PBE gives a (110) slab of tetragonal In1 N3 Sc2 (No. 139) (6.9 Å thin film) an EA of 2.97 eV.
In experiments on Mg0.5Zn0.5O (alloy, P63mc), the band gap is 4.5 eV (film). HSE06@PBE predicts that a (112̄0) slab of rhombohedral ordered Mg₀.₅Zn₀.₅O (No. 166) (7.5 Å thin film) has a theoretical minimum direct band gap of 2.623 eV.
revPBE predicts that a slab cut parallel to the (100) plane of tungsten monophosphide (approximately 11 Å thick, with Sb on the outermost P sites) has a D(E) averaged from about 0.2 eV below to about 0.2 eV above E_F of 0.421 states/eV per atom.
PBE predicts that rhombohedral B1 Nb1 Si1 Zr1 (No. 160) has a D(E) averaged from about 0.2 eV below to about 0.2 eV above E_F of 0.376 states/eV per atom and a ⟨v_F⟩ of 3.854 10⁵ m/s.
r2SCAN predicts that a (110) slab of orthorhombic Al1 Co2 Cu2 (No. 44) (8.3 Å thin film) has a work function of 4.72 eV.
HSE06@PBE gives a (112̄0) slab of trigonal Al2 As1 In1 P2 (No. 156) (6.0 Å thin film) a theoretical electronic band gap of 1.11 eV.
HSE06 gives a neutral missing germanium atom (v_Ge) in a sheet of Ge1 Sb2 Se2 Te2 (cell size N_atoms = 28) a theoretical widest band gap in the vicinity of the Fermi level of 0.918 eV and a theoretical energy gap between occupied and unoccupied states of 0.918 eV.
PBEsol gives a neutral missing scandium atom (v_Sc) in rhombohedral Ga1 In2 O6 Sc1 (No. 146) (cell size N_atoms = 40) a mean radial displacement of the defect's first coordination shell (positive outward) of 0.170 Å and a maximum displacement of a host atom from its unrelaxed position of 0.274 Å.
r2SCAN predicts that trigonal Ba2 O9 Pb1 Ti1 Zr2 (No. 156) (remark: doubtful: it includes the strain energy of another functional's geometry) has a ΔH_f of -3.28 eV/atom.
PBEsol predicts that Pt2GeSi (Pmc21) has a volume per atom of 15.5 A^3/atom.
PBE gives orthorhombic Al1 As1 Ga1 Sb1 (No. 25) a calculated density of 4.547 g/cc, an average distance from each atom to its closest neighbor of 2.558 Å, a mean nearest-neighbour (NN) distance of aluminum for a coordination number of 4 of 2.590 Å and a mean nearest-neighbour (NN) distance of gallium for a coordination number of 4 of 2.596 Å.
MS2 gives a phosphorus atom occupying an oxygen lattice site (P_O) (next to 1 Pd) in orthorhombic Ba2 O3 Pd1 (No. 71) (on 1 of 15 sublattice sites) a D(E) averaged from about 0.4 eV below to about 0.4 eV above E_F of 0.233 states/eV per atom.
PBE0@PBE gives a (001) slab of tetragonal germanium oxide (7.2 Å thin film) an IP of 8.83 eV.
r2SCAN predicts that an atomically thin sheet of titanium(III) oxybromide has a length of lattice vector a of 3.377 Å, a unit cell dimension b of 4.023 Å and an out-of-plane distance between the outermost atoms of 5.184 Å.
MACE-MPA-0 (machine-learned potential) gives neutral interstitial hydrogen (Hᵢ) in β-trisilicon tetranitride (28-atom simulation cell, N-rich chemical potentials) a ΔE_f of 0.20 eV.
PBEsol predicts that a (010) slab of orthorhombic B2 Co1 Fe1 (No. 26) (7.9 Å thin film) has a work function of 4.52 eV.